Simulation summary

Formula & Space group & System & Theory & Remark & Result & experiment \\
\hline
Tl$_{3}$TaS$_{4}$ & I$\bar{4}$3m & substitutional Hg impurity at the Tl site (HgTl), 1 out of 12 & PET-OMat-S (machine-learned potential) & - & substitution energy 1.12 eV & - \\
ordered Mg$_{7}$In$_{0.5}$Ga$_{0.5}$ & P4/mmm & neutral Mg vacancy defect (VMg) (site 3 of 5), pure-element reservoirs, 64-atom supercell & r2SCAN+SOC & doubtful: it includes the strain energy of another functional's geometry & formation energy 0.52 eV & - \\
Cs$_{2}$Ni$_{3}$S$_{4}$ & Fmmm & - & r²SCAN & - & lattice constant a 5.915 Å; lattice constant b 10.04 Å; lattice constant c 14.87 Å; density 4.286 g/cm³; mean distance to the nearest neighbour 2.489 Å; shortest distance between two atoms 2.201 Å & a = 5.934 Å (on the paper's own axes) \\
HfPtAl & P-62c & Pd substituting for Pt (9-fold site), 1 in 12 & PBEsol & - & density of states within about 0.4 eV of the Fermi level 0.411 states/eV per atom & - \\
MoN$_{2}$(11$\bar{2}$0) surface & P$\bar{6}$m2 & film 5.8 angstroms in thickness & r²SCAN & - & work function 3.32 eV & - \\
Cu$_{2}$InSeS$_{2}$(010) surface & Cc & film 17.4 angstroms in thickness & r²SCAN & - & density of states within about 0.2 eV of the Fermi level 0.562 states/eV per atom & - \\
CaYPd$_{6}$ & P$\bar{6}$m2 & neutral Ca on the Pd site (CaPd) (site 2 of 2), pure-element reservoirs, 24-atom supercell & r2SCAN+SOC & - & formation energy -0.08 eV & - \\
ordered Sn$_{0.5}$Ge$_{0.5}$SSe & P2$_{1}$/m & substitutional Si impurity at the Sn site (SiSn), 1 out of 4 & MACE-MPA-0 (machine-learned potential) & doubtful: it includes the strain energy of another functional's geometry & substitution energy 0.02 eV & - \\
Zr$_{6}$PdSn$_{2}$ & P31m & substitutional Bi impurity at the Sn site (BiSn), 1 out of 6 & mBEEF & doubtful: it includes the strain energy of another functional's geometry & substitution energy 0.21 eV & - \\
ordered In$_{0.5}$Ga$_{0.5}$Se & P3m1 & sheet, layer count 3 & PET-OMAD-S+D3(BJ) (machine-learned potential) & - & cleavage energy 0.49 J/m2 & - \\
Ni$_{3}$Bi$_{2}$Se$_{2}$ & I2$_{1}$3 & neutral Se vacancy defect (VSe), 28 atoms/cell & rMS-RPBEl & - & density of states within about 0.4 eV of the Fermi level 0.400 states/eV per atom & - \\
Ca2In3 & Fdd2 & - & PBEsol & - & elastic Debye temperature 235.4 K & - \\
Na$_{2}$IrF$_{6}$ & P$\bar{3}$1m & neutral Na vacancy defect (VNa), pure-element reservoirs, 27-atom supercell & r2SCAN+D3(BJ)-ATM & - & formation energy 4.30 eV & - \\
thortveitite-type Y$_{2}$Si$_{2}$O$_{7}$ & - & substitutional Mo impurity at the Y site (MoY), 1 out of 6 & HSE06 & - & calculated widest gap near the Fermi level 3.915 eV; calculated gap between filled and empty levels 3.915 eV; net spin moment of the cell 3 μB & - \\
Mg6RhAg & C2/m & Zn substituting for Mg (13-fold site), 1 in 24 & HSE06 & - & substitution energy 0.15 eV & - \\
CaMg$_{5}$Se$_{6}$ & P31m & - & HSE06 & - & formation energy -1.50 eV/atom & - \\